First-principles data

| Crystal | Space group | Theory | Result | experimental value |
|---|---|---|---|---|
| SnF3 | Fm-3m | r²SCAN | mass density 3.54 g/cm^3; atomization energy per atom 4.04 eV per atom | - |
| Na1 Sc1 Se2 | R-3m, #166 | r²SCAN | formation energy -1.84 eV per atom | - |
| Ge2 Hf2 Nb1 Ti1 | P42/mmc, #131 | r²SCAN | formation energy -0.73 eV per atom | - |
| Ca1 Cr1 F5 | C2/c, #15 | r²SCAN+U | maximum altermagnetic spin splitting 0.07 eV; average AM spin splitting 0.013 eV; energy of the lowest non-altermagnetic order relative to the lowest altermagnetic order 0.0 meV per magnetic atom | - |
| ZrCuSiAs-type LaMnAsO | - | r²SCAN | formation energy -2.20 eV per atom | - |
| Cd3 Cs2 Se4 | Ibam, #72 | r²SCAN+rVV10 | mass density 5.31 g/cm^3; ΔE vs. competing phases -49 meV atom⁻¹; atomization energy per atom 2.87 eV per atom | - |
| L21 Ni2NbAl | - | the RPA on formation and cohesion (on PBEsol's orbitals) | random-phase-approximation (RPA) formation energy -0.42 eV per atom | - |
| Co1 N3 Th2 | Immm, #71 | r²SCAN | max. atomic moment 0.39 μ_B; Js 0.00 T; abs(P(EF)) 0.0 %; magnetic energy difference ΔE = E_other − EFM (lowest-energy other order) -7 meV per magnetic atom | - |
| manganese metastannate | R3c, #161 | r²SCAN | max. atomic moment 4.11 μ_B; Js 0.00 T; magnetic energy difference ΔE = E_other − EFM (lowest-energy other order) -32 meV per magnetic atom | - |
| B1 Ir6 Ti2 | Fm-3m, #225 | PBE | mass density 16.68 g/cm^3; atomization energy per atom 7.46 eV per atom; N(EF) 0.36 per eV per atom | - |
| Li7Pt2As3 | P3m1 | PBE | formation energy -0.65 eV per atom | - |
| Ba1 Ru1 Sb2 Zn1 | P4/nmm, #129 | r²SCAN | mean atomic volume 26.3 Å3/atom | - |
| Cu1 Fe2 Ge2 | Pmma, #51 | r²SCAN | mean atomic volume 13.5 Å3/atom | volume 13.39 Å³/atom (diffraction) |
| Fe1 Gd1 Ni5 Si4 | Amm2, #38 | r²SCAN | magnetic moment 0.00 μB/atom | - |
| F6 Ge1 K1 Li1 | P31c, #159 | HSEsol | calculated bandgap 8.92 eV | - |
| Ho2Ir7 | R-3m | PBE | shear modulus 82.6 GPa; Young's modulus E 220 GPa | - |